Calculated properties

r²SCAN gives cubic Ag3 Cu1 [Pm-3m] a V/N of 16 Å³/atom.
PET-OMat-S+D3(BJ) (machine-learned potential) predicts that Cs2TlAlCl6 [Fm-3m] (+0.75% biaxial strain in the (111) plane) has a V/N of 31 Å³/atom.
LAK predicts that YIrP [P-6m2] has a V/N of 19 Å³/atom.
PET-OMAD-S (machine-learned potential) predicts that In2Se [C2/m] (+2.4% biaxial strain in the (100) plane) has a V/N of 27 Å³/atom.
Measurements on C6H2Cl2O4 (P21/c) find a volume of 12.31 Å³/atom (100 K, diffraction). rVV10 gives monoclinic C6H2Cl2O4 [P2_1/c] a V/N of 12 Å³/atom.
When C4H12Br6O4Ta2 (P-1) is measured, the volume is 14.38 Å³/atom (100 K, diffraction). HSE06+D3(BJ) predicts that triclinic C4H12Br6O4Ta2 [P-1] has a V/N of 14 Å³/atom.
In experiments on unstrained InP (F-43m), the volume is 25.41 Å³/atom (diffraction). Vashishta (force field) predicts that wurtzite InP [P63mc] (-0.8% biaxial strain in the (10-10) plane) has a V/N of 26 Å³/atom.
DFT-LDA gives tetragonal Rh1 Si2 Zn1 [P4/nmm] a V/N of 14 Å³/atom.
r2SCAN+SOC predicts that orthorhombic Al4 As1 Au3 Ba1 Sr1 [Pmm2] has a V/N of 22 Å³/atom.
r²SCAN predicts that Sc3GeN2 [P63/mmc] (at 3 GPa) has a V/N of 14 Å³/atom.
HSE predicts that orthorhombic Ag2 Al6 Mo1 Ni1 [Amm2] (uniaxially strained by -2% along [100]) has a V/N of 15 Å³/atom.
MS1 predicts that Nb4RuAlC2 [P-6m2] has a V/N of 14 Å³/atom.